Computed values

CoPd₃Ni₂Si₃ (I4̄m2) by DFT-PBEsol → atomic volume 14.0 Å3/atom
CoAg (P6̄m2) by DFT-PBEsol → electronic density of states near the Fermi level (within about 0.2 eV) 1.186 states/eV per atom, mean Fermi velocity ⟨v_F⟩ 2.981 10⁵ m/s, spin polarization ratio near the Fermi energy -74.50 %, maximum local spin moment 1.808 μ_B
SiGe (Cm) by DFT-PBEsol → atomic volume 21.3 Å3/atom
MgZn5O6 (Cm), +1.2% uniaxial strain along [100] by MACE-MPA-0+D3(BJ) (machine-learned potential) → E_strain 0.623 meV atom⁻¹, stress along the uniaxial loading direction (positive for tension) 1.379 GPa
PbNbAsO6 (P312) by DFT (r2SCAN) → E_form -1.93 eV per atom
B2 SiCo by DFT (r2SCAN) (remark: doubtful: the cell is unstable against strain in DFT) → bulk modulus 217 GPa; vs expt.: SiCo (P213): bulk modulus 207 GPa
Al3N2P (Amm2) by r2SCAN+D3(BJ) → mass per unit volume 2.137 g/cm3, average nearest-neighbor distance 1.928 Å, unit-cell parameter a 7.272 Å, unit-cell edge length b 3.351 Å, unit-cell parameter c 17.85 Å, mean distance between the Al site and its first-shell neighbors 1.941 Å
Li₄Tl₂CTe (R3̄m) by DFT-PBE → mass per unit volume 6.033 g/cm3, average nearest-neighbor distance 2.736 Å, unit-cell parameter a 4.465 Å, unit-cell parameter c 27.55 Å, average Te-site bond length (8 nearest neighbors) 2.790 Å
NbW₃S₃Se₅ (Cm), uniaxial strain ∥ [001]: -1.5%, transverse dimensions constant by PBE+D3(BJ) → E_strain 2.804 meV atom⁻¹, stress along the uniaxial loading direction (positive for tension) -3.144 GPa
GeBi₂Te₄ (R3̄m) by DFT-PBE → atomic volume 32.1 Å3/atom; vs expt.: volume 29.61 Å³/atom (diffraction)
MgCdZn2O4 (P3m1) by DFT-PBE → unit-cell parameter a 3.362 Å, unit-cell parameter c 10.97 Å, mass per unit volume 5.125 g/cm3, average nearest-neighbor distance 2.017 Å
ε-Cu₃Sn (Pmmn) by DFT-PBEsol → unit-cell parameter a 4.256 Å, unit-cell edge length b 5.437 Å, unit-cell parameter c 4.780 Å, mass per unit volume 9.288 g/cm3, average nearest-neighbor distance 2.595 Å, smallest separation between any tin atom and another atom 2.693 Å; vs expt.: a = 4.32, b = 5.49, c = 4.74 Å (diffraction, on the paper's own axes), density 8.9 g/cm³ (orthorhombic Cu3Ti type)